With DFT-PBE, we obtain for BaTaO₃ in Pm-3m an atomic volume of 14.0 Å3/atom. With DFT-PBEsol, we obtain for ZrOS in I-4m2 an atomic volume of 18.7 Å3/atom. In the lab, ZrOS (P213) shows a volume of 15.40 Å³/atom (diffraction). With DFT-PBEsol, we obtain for AlBN₂ in P3m1 an atomic volume of 8.2 Å3/atom. Calculations on In₃AlN₄ in Pm (-2% uniaxial strain along [100]) with GFN1-xTB (tight binding) yield an atomic volume of 15.9 Å3/atom. Calculations on PbNbO₃ in Pm-3m with DFT (LDA) yield an atomic volume of 12.9 Å3/atom. Calculations on ferroelectric orthorhombic hafnia (-1.6% uniaxial strain along [010]) with PET-MAD-S 1.6+D3(BJ) (machine-learned potential) yield an atomic volume of 11.0 Å3/atom. When unstrained HfO2 (P21/c) is measured, the volume is 11.53 Å³/atom (diffraction). Calculations on SiO₂ (silica) in P6₂22 (+2.4% biaxial strain in the (0001) plane) with SevenNet-0 (machine-learned potential) yield an atomic volume of 14.3 Å3/atom. As measured, unstrained SiO2 (P6222) has a volume of 13.23 Å³/atom (diffraction). Calculations on Ba₂CuO₂Te in P4/mmm (+1% uniaxial strain along [001]) with rev-vdW-DF2 yield an atomic volume of 22.9 Å3/atom. Calculations on Li₂TeO₃ (lithium tellurite) in C2/c (-3.6% biaxial strain in the (001) plane) with PBE+D3(BJ) yield an atomic volume of 12.4 Å3/atom. Experimentally, unstrained Li2TeO3 (C2/m) has a volume of 27.53 Å³/atom (diffraction). With DFT-PBEsol, we obtain for Mn₂InB₂ in Cmmm an atomic volume of 10.2 Å3/atom. With Tersoff (force field), we obtain for Ge3Si5 in Pmm2 an atomic volume of 21.0 Å3/atom. With MACE-MPA-0 (machine-learned potential), we obtain for AuScSTe in R3m an atomic volume of 29.5 Å3/atom.